Computed values

crystal, symmetry, system, method, remark, volume [Å³ per atom], measured
O9 Pb3 Ru2 Sn1, P4/mmm, ε_biax = -1% in the (100) plane, PET-OMat-S (machine-learned potential), -, 13.0, -
Al2 Nb1 Ru1, I-4m2, -, DFT (PBEsol), -, 15.0, -
Al1 As1 Ce2 Co2, P4mm, -, PET-OMat-S (machine-learned potential), -, 19.7, -
hexagonal CdS, -, under uniaxial strain of +3% in the [11-20] direction, MACE-MPA-0+D3(BJ) (machine-learned potential), -, 25.4, unstrained CdS (P63mc): volume 25.12 Å³/atom (diffraction)
Mg4 S2 Se1 Te1, Imma, "Imma-ordered, unlike-pair fraction 46%", DFT (PBEsol), -, 20.1, -
La2 Mn6 O13 Sr4, Fmmm, -, PBE+U, -, 15.4, -
Ca1 O3 Sn1 Zn1, P4mm, -, DFT-LDA, -, 14.8, -
As2 Ni1, C2/c, -, PET-OMat-S (machine-learned potential), -, 18.0, As2 Ni1 (Pnnm): volume 16.29 Å³/atom (diffraction)
B1 Ga1 P2, R3m, -, PET-OMAD-S (machine-learned potential), -, 15.5, -
CoAgCu2Al6, P3m1, -, SevenNet-l3i5 (machine-learned potential), -, 15.4, -
Mo2 O9 Sr3, R-3c, P = 3 GPa, DFT-LDA, -, 12.1, -
Ge1 Ni4 Si3, Pm, ε_biax = +1.5% in the (001) plane, GFN1-xTB (tight binding), doubtful: it relaxed to a cell whose proportions differ from the given one's by over 8%, 14.0, -
Si4GeSn3, P2, +2% uniaxial strain along [010], r2SCAN meta-GGA, -, 25.7, -
Mo2 S1 Se3, P3m1, ε_biax = +2% in the (0001) plane, GFN1-xTB (tight binding), doubtful: it relaxed to a cell whose proportions differ from the given one's by over 8%, 20.3, -
Cd3 Se4 Zn1, P3m1, ε_biax = -2.25% in the (0001) plane, DFT (PBE), -, 27.2, -
Hf1 N4 Ti2 Zr1, R3m, ε_biax = +3% in the (0001) plane, DFT (PBE), -, 11.2, -
Cd1 Hg1 S2, P4/mmm, -, DFT (PBEsol), -, 20.1, -
η-AuSn4, Ccce, -, DFT (PBE), -, 26.1, AuSn4 (Aea2): volume 24.84 Å³/atom (diffraction)
Br2 K1 Li1, P4/mmm, -, DFT (PBE), -, 27.4, -
C15 YIr2, Fd-3m, -0.5% biaxial strain in the (001) plane, DFT (PBEsol), -, 17.4, unstrained YIr2 (Fd-3m): volume 17.75 Å³/atom (diffraction)
Ga2 Se1 Te1, Fmmm, ε_biax = -1% in the (001) plane, PET-OMAD-S (machine-learned potential), -, 24.1, -
Mo2S3Se, R3m, -2% biaxial strain in the (0001) plane, MACE-MPA-0+D3(BJ) (machine-learned potential), -, 17.7, -
Ca1 Cr1 La2 O6, R-3, -, MACE-MPA-0 (machine-learned potential), -, 13.6, -
Ge1 Si1, Pmma, ε_biax = +1.2% in the (100) plane, GFN1-xTB (tight binding), -, 23.5, -